Calculations on K2AgLuCl6 (Fm-3m) with HSE06 yield a cell volume per atom of 29.7 Å³ per atom. In the lab, LiSrAlF6 (P-31c) shows an optical gap of 10.4 eV (optical absorption edge). Calculations on trigonal LiSrAlF6 (P312) with r²SCAN0 yield a computed bandgap energy of 11.06 eV. With r2SCAN, we obtain for rhombohedral NiMnSe2 (R3m) a net magnetic moment μ of 0.75 μ_B/atom. With PBE+U, we obtain for VP2O7 (P21) (remark: the magnetic order is undecided) a net magnetic moment μ of 0.10 μ_B/atom. When IrSbTe (pyrite type, P213) is measured, the density is 11.2 g/cm³ (298 K, ordered, X-ray density). With r²SCAN+rVV10, we obtain for orthorhombic IrSbTe (Pca2_1) a crystallographic density D_x of 11.06 g/cm³, a formation energy with respect to competing phases of -104 meV per atom and an E_coh of 4.79 eV atom⁻¹. With r2SCAN, we obtain for CsLiP2O6 (I-42m) a crystallographic density D_x of 3.00 g/cm³, a formation energy with respect to competing phases of 67 meV per atom and an E_coh of 5.01 eV atom⁻¹. Experimentally, Mg2FeH6 (Fm-3m) has a density of 2.72 g/cm³. With PBEsol, we obtain for Mg2FeH6 (Fm-3m) a crystallographic density D_x of 2.87 g/cm³. With r²SCAN+rVV10, we obtain for monoclinic UO2(OH)2·2H2O (P2_1/c) a cell volume per atom of 11.0 Å³ per atom. With PBEsol, we obtain for orthorhombic BaIn2 (Imma) a cell volume per atom of 31.2 Å³ per atom. When MgV2O4 (spinel, Fd-3m) is measured, the density is 4.246 g/cm³ (X-ray density). Calculations on MgV2O4 (I41/a) with r²SCAN+U yield a crystallographic density D_x of 4.22 g/cm³ and a formation energy with respect to competing phases of -33 meV per atom. With vdW-DF3-opt2, we obtain for monoclinic NaGaS2 (C2/c) a crystallographic density D_x of 3.09 g/cm³. With r²SCAN+U, we obtain for rhombohedral Co3Fe2GeO8 (R3m) a net magnetic moment μ of 0.64 μ_B/atom. Experiment gives Ca3V2O8 (R3c) a band gap of 3.55 eV (powder, UV-vis diffuse reflectance). With HSE06, we obtain for Ca3V2O8 (C2/m) a computed lowest direct bandgap of 5.25 eV. With r²SCAN+rVV10, we obtain for trigonal TiTaTe4 (P-31m) a formation energy of -0.61 eV atom⁻¹. With r2SCAN, we obtain for MgIr2Sn2 (P-3m1) a net magnetic moment μ of 0.00 μ_B/atom. Calculations on orthorhombic SrOs2O7 (Cmcm) with r2SCAN yield a crystallographic density D_x of 7.80 g/cm³, a formation energy with respect to competing phases of 145 meV per atom, an E_coh of 5.23 eV atom⁻¹ and a Fermi-level density of states of 0.21 per eV per atom.